Calculated properties

monoclinic Ga2S3
functional: DFT (r2SCAN)
average volume per atom: 21.9 Å³/atom
measured: volume 21.34 Å³/atom (294 K, diffraction)

LaIrAl6 (space group P4/mmm)
functional: DFT (r2SCAN)
average volume per atom: 19.4 Å³/atom

Sc2TaFe2 (space group Cmmm)
functional: DFT-PBEsol
average volume per atom: 16.7 Å³/atom

SO3 (space group P21/c), +2% uniaxial strain along [001]
functional: rev-vdW-DF2
average volume per atom: 13.3 Å³/atom
measured: unstrained SO3 (P21/c): volume 13.78 Å³/atom (diffraction)

MoIr (space group R-3m)
functional: DFT (LDA)
average volume per atom: 14.3 Å³/atom
measured: MoIr (Pmma): volume 14.64 Å³/atom (diffraction)

HfZr2N (space group Cmc21), -4.5% biaxial strain in the (010) plane
functional: PET-OMat-S (machine-learned potential)
average volume per atom: 17.0 Å³/atom

TeAsBr (space group C2/m)
functional: PET-OMat-S+D3(BJ) (machine-learned potential)
average volume per atom: 28.1 Å³/atom

NaLaTl2I6 (space group R3)
functional: DFT (r2SCAN)
average volume per atom: 45.8 Å³/atom

Ir5Ni (space group Amm2), at 4 GPa
functional: MACE-MPA-0 (machine-learned potential)
average volume per atom: 13.8 Å³/atom

PtAgF6 (space group R-3), started as R-3
functional: DFT (r2SCAN)
average volume per atom: 13.6 Å³/atom

Co2NiAl2 (space group R3m)
functional: hybrid DFT (HSE06)
remark: doubtful
average volume per atom: 12.3 Å³/atom

Al5Ga3N4As4 (space group R3m)
functional: PET-MAD-S 1.6 (machine-learned potential)
average volume per atom: 16.1 Å³/atom